Computed values

formula & space group & system & theory & remark & result & lab value \\
\hline
SnGe & P-6m2 & - & PET-OMat-S (machine-learned potential) & - & lattice thermal conductivity at 300 K, averaged over x, y and z 6.353 W/mK; in-plane (⊥ c) lattice thermal conductivity at 300 K 7.374 W/mK; κph ∥ c at 300 K 4.313 W/mK; directionally averaged lattice thermal conductivity at 300 K without isotope scattering 6.649 W/mK & - \\
CdZnSe2 & Pmn21 & - & PET-MAD-S 1.6 (machine-learned potential) & - & lattice thermal conductivity at 300 K, averaged over x, y and z 5.148 W/mK; directionally averaged lattice thermal conductivity at 300 K without isotope scattering 5.266 W/mK & - \\
zinc-blende CdTe & F-43m & - & r²SCAN & - & lattice thermal conductivity at 300 K, averaged over x, y and z 6.629 W/mK; directionally averaged lattice thermal conductivity at 300 K without isotope scattering 6.781 W/mK & thermal conductivity 7.5 W/(m K) (300 K) \\
α-GeTe & R3m & -0.5% biaxial strain in the (0001) plane & r²SCAN & doubtful: two programs disagree under PBEsol & lattice thermal conductivity at 300 K, averaged over x, y and z 3.639 W/mK; in-plane (⊥ c) lattice thermal conductivity at 300 K 4.474 W/mK; directionally averaged lattice thermal conductivity at 300 K without isotope scattering 3.758 W/mK & GeTe (rhombohedral, R3m): thermal conductivity 8 W/(m K) (300 K, total, p-type with high carrier concentration); unstrained GeTe (R3m): thermal conductivity 1.75 W/(m K) (polycrystal, 295 K, less the electrons' part, laser flash) \\
CaBa2SeO6 & Fm-3m & - & PET-OMAD-S (machine-learned potential) & - & lattice thermal conductivity at 300 K, averaged over x, y and z 5.677 W/mK; directionally averaged lattice thermal conductivity at 300 K without isotope scattering 5.758 W/mK & - \\
BiCo2Zr2Sb & P-4m2 & 2 + 2 superlattice & GGA-PBEsol & - & lattice thermal conductivity at 300 K, averaged over x, y and z 13.93 W/mK; in-plane (⊥ c) lattice thermal conductivity at 300 K 15.67 W/mK; κph ∥ c at 300 K 10.45 W/mK; directionally averaged lattice thermal conductivity at 300 K without isotope scattering 14.23 W/mK & - \\
wurtzite BAs & P63mc & - & GGA-PBEsol & - & lattice thermal conductivity at 300 K, averaged over x, y and z 927.6 W/mK; in-plane (⊥ c) lattice thermal conductivity at 300 K 989.8 W/mK; κph ∥ c at 300 K 803.4 W/mK; directionally averaged lattice thermal conductivity at 300 K without isotope scattering 1052 W/mK & BAs (zincblende, F-43m): thermal conductivity 11.4 W/(cm K), thermal conductivity 1260 W/(m K) (single crystal, 298 K, isotopically pure 10B, highest of many spots, time-domain thermoreflectance) \\
SiTe2 & I-42d & +0.8% uniaxial strain along [001] & PET-OMat-S (machine-learned potential) & - & lattice thermal conductivity at 300 K, averaged over x, y and z 1.504 W/mK; in-plane (⊥ c) lattice thermal conductivity at 300 K 1.465 W/mK; κph ∥ c at 300 K 1.583 W/mK; directionally averaged lattice thermal conductivity at 300 K without isotope scattering 1.539 W/mK & - \\